When CsCuClI (space group P4/mmm, #123) is calculated with PET-OMAD-S (machine-learned potential), the bulk modulus is 17 GPa.
We ran PET-OMat-S (machine-learned potential) on AlGaAg (space group R-3m, #166) and found that its bulk modulus is 59 GPa.
When NbSr2ScO6 (space group P4/mmm, #123) is calculated with MACE-MPA-0 (machine-learned potential), the bulk modulus is 147 GPa.
When Sc3In2N5 (space group R-3m, #166) is calculated with PET-OMAD-S (machine-learned potential), the bulk modulus is 191 GPa.
When rock-salt SnSe is calculated with GGA-PBEsol, the bulk modulus is 56 GPa. In experiments on SnSe (Pnma), the bulk modulus is 31 GPa (isothermal).
When GaSb is calculated with AM05, the bulk modulus is 49 GPa. In experiments on GaSb (F-43m), the bulk modulus is 57.92 GPa.
We ran r²SCAN on B2 PtHf and found that its bulk modulus is 196 GPa.
We ran GGA-PBEsol on LiC (space group I41/acd, #142) and found that its bulk modulus is 43 GPa. Experiment gives LiC (Immm) a bulk modulus of 39 GPa (powder, synchrotron XRD in a diamond anvil cell).
When SnSi7C8 (space group P3m1, #156) is calculated with GGA-PBEsol, the bulk modulus is 207 GPa.
When PbGe (space group P63mc, #186) is calculated with r²SCAN, the bulk modulus is 43 GPa.
We ran SevenNet-0 (machine-learned potential) on YScGaN3 (space group Imm2) and found that its bulk modulus is 188 GPa.
When BAs (space group P-6m2, #187) is calculated with GFN1-xTB (tight binding), the bulk modulus is 74 GPa. In the lab, BAs (cubic, F-43m) shows a bulk modulus of 142 GPa (single crystal).